[SCAN] sperrylite (platinum diarsenide): unit-cell parameter a = 5.970 angstrom; vs experimental value: a = 6 Å (sperrylite, X-ray diffraction)
[revTPSS] C14 HfAl2 [P63/mmc]: unit-cell parameter a = 5.215 angstrom, lattice parameter c = 8.627 angstrom; vs experimental value: a = 5.244 Å (MgZn2 type (C14))
[PBE0] hetaerolite (zinc manganite) (remark: in its own antiferromagnetic order): net magnetization = 0.0 μB/atom
[PBE+U] Sr2Co2O5 [Ima2]: ΔH_f = -2.0 eV per atom
[rev-vdW-DF2] CeMoO4Cl [Pc]: unit-cell parameter a = 9.635 angstrom, unit-cell parameter b = 5.866 angstrom, lattice parameter c = 7.583 angstrom, β = 90.13 degrees
[BLYP] hexagonal pentatitanium trisilicide: ΔH_f = -0.6 eV per atom; vs experimental value: formation enthalpy = -579 kJ/mol (hexagonal)
[CAM-B3LYP] α-strontium metatantalate, r²SCAN-relaxed geometry: computed minimum vertical gap between the valence and conduction bands = 8.00 eV; vs experimental value: band gap = 4.4 eV (orthorhombic)
[optB88-vdW] half-Heusler MnPtSn: net magnetization = 1.2 μB/atom; vs experimental value: saturation moment per atom = 1.17 μB (C1b)
[DFT-HSE06] lacunar spinel GaNb4S8, r²SCAN-relaxed geometry: computed band gap E_g = 0.0 eV; vs experimental value: band gap = 0.13 eV (cubic lacunar spinel, single crystal, 300 K, infrared reflectivity)
[rVV10] rock-salt CsH [Fm-3m]: unit-cell parameter a = 6.272 angstrom; vs experimental value: a = 6.389 Å (rock-salt)
[r2SCANh] LiNb3O8 [P21/c]: ε_∞ = 4.87
[revTPSS] cadmium metasilicate (CdSiO3) [P21/c]: unit-cell parameter a = 7.026 angstrom, unit-cell parameter b = 7.311 angstrom, lattice parameter c = 15.123 angstrom, β = 95.10 degrees; vs experimental value: a = 6.946, b = 7.256, c = 15.07 Å (on the paper's own axes)
[BEEF-vdW] antimony selenoiodide (SbSeI) [Pnma] (remark: without LO-TO splitting): top zone-centre optical mode = 210 1/cm; vs experimental value: SbSeI (Pnma): highest zone-centre phonon = 207 cm⁻¹ (film, Raman)
[DFT (LDA)] yttrium orthoaluminate perovskite: ε_∞ = 4.13; vs experimental value: electronic permittivity = 3.677 (orthorhombic distorted perovskite (Pbnm), single crystal, along a, 300 K, spectroscopic ellipsometry)
[r2SCAN+rVV10] rock-salt EuSe [Fm-3m] (remark: without LO-TO splitting): top zone-centre optical mode = 141 1/cm; vs experimental value: zone-centre TO phonon = 127.8 cm⁻¹ (cubic, 300 K, IR measurement)
[r2SCAN+D4] GdFe3(BO3)4 [R32]: modulus of elasticity in shear (isotropic) = 56.9 GPa, E (polycrystalline average) = 155 GPa, isotropic Poisson ratio ν = 0.359, elastic stiffness c11 = 336 GPa, elastic stiffness c12 = 193 GPa, elastic stiffness c13 = 113 GPa
[DFT-PBE] anti-NiAs-type chromium monohydride: mean atomic volume = 7 Å3/atom
[DFT-HSE06] foordite (tin niobate): computed minimum vertical gap between the valence and conduction bands = 2.78 eV
[BLYP] trirutile zinc tantalate: static dielectric constant ε_0 = 52; vs experimental value: ZnTa2O6 (Pbcn): static permittivity = 38 (ceramic, microwave frequency)
[r2SCAN+D3] aluminum arsenide (AlAs) (remark: of the electrons alone, at long wavelengths): optical index n = 2.86, birefringence δ = 0.000; vs experimental value: refractive index = 2.97 (at 900 nm)
[PET-OMat (a learned potential that was trained on PBE), at its own relaxed structure and not DFT's] ZrPd [Cmcm]: ΔH_f = -0.7 eV per atom; vs experimental value: ZrPd (Cm): formation enthalpy = -122.6 kJ/mol (high-temperature mixing calorimetry at 1400 K)
[DFT-PBEsol] tetraiodosilane (SiI4) [Pa-3]: unit-cell parameter a = 11.919 angstrom; vs experimental value: a = 11.9 Å (cubic, DI_1 type, single crystal)
[BLYP] tetragonal barium tungstate: ε_∞ = 3.26
[LAK] η-AuSn4 [Ccce]: unit-cell parameter a = 6.844 angstrom, unit-cell parameter b = 12.049 angstrom, lattice parameter c = 6.813 angstrom; vs experimental value: a = 6.547, b = 11.757, c = 6.496 Å (X-ray diffraction, on the paper's own axes)